{"compound": "Br3Cl2Cr2I", "system": "2D sheet", "method": "r²SCAN", "largest spin moment on one atom [μB]": 3.047}
{"compound": "BaF4Sr", "space_group": "R-3m", "system": "K_Ba center, on 1 of 4 sublattice sites", "method": "WC", "largest spin moment on one atom [μB]": 0.093}
{"compound": "pyrochroite H2MnO2", "space_group": "P-3m1", "method": "SCAN", "remark": "not the ground state", "largest spin moment on one atom [μB]": 4.472, "experimental value": "ordered moment 4.9 μB (trigonal, for Mn, 4.2 K)"}
{"compound": "Br4CdFe", "space_group": "C2/m", "system": "2D sheet, 1L", "method": "HSE06", "largest spin moment on one atom [μB]": 3.671}
{"compound": "N5Sc4Y", "space_group": "C2/m", "system": "neutral V_Sc center (site 1 of 2), 30-atom host supercell", "method": "LDA", "largest spin moment on one atom [μB]": 0.136}
{"compound": "cubic F3KMn", "method": "PBE", "remark": "not the ground state", "largest spin moment on one atom [μB]": 4.477, "experimental value": "ordered moment 5 μB (perovskite, for Mn)"}
{"compound": "VBr3", "space_group": "R-3", "method": "r²SCAN", "largest spin moment on one atom [μB]": 1.847}
{"compound": "BaO6SbSrV", "space_group": "F-43m", "method": "PBE", "largest spin moment on one atom [μB]": 1.787}
{"compound": "Cl3Cr", "system": "2D sheet", "method": "WC", "largest spin moment on one atom [μB]": 2.715}
{"compound": "ClEu4F7", "space_group": "P-43m", "method": "PBEsol", "largest spin moment on one atom [μB]": 6.668, "energy of mixing from EuF2 and EuCl2 in the Fm-3m structure [meV/atom]": 72.50}
{"compound": "Mo2STe3", "space_group": "P3m1", "system": "neutral V_S center, 24-atom host supercell", "method": "LDA", "largest spin moment on one atom [μB]": 0.001}
{"compound": "molysite (Cl3Fe)", "space_group": "R-3", "method": "HSE06", "remark": "not the ground state", "largest spin moment on one atom [μB]": 4.121, "experimental value": "ordered moment 4.3 μB (for Fe, at 4.2 K, by neutron diffraction)"}
{"compound": "MnS", "space_group": "R-3m", "method": "r²SCAN", "largest spin moment on one atom [μB]": 4.303, "experimental value": "MnS (α, Fm-3m): ordered moment 5 μB (for Mn, 4.2 K)"}
{"compound": "ilmenite NiTiO3", "space_group": "R-3", "system": "(10-11) surface, 8.4 Å film", "method": "PBEsol+U", "largest spin moment on one atom [μB]": 1.656}
{"compound": "GeN8Si3Zn4", "space_group": "P1", "system": "neutral V_Si center (site 2 of 3), 32-atom host supercell", "method": "r²SCAN", "remark": "doubtful", "largest spin moment on one atom [μB]": 0.570}
{"compound": "BrClV", "space_group": "Cm", "method": "PBE+D3(BJ)", "largest spin moment on one atom [μB]": 2.324}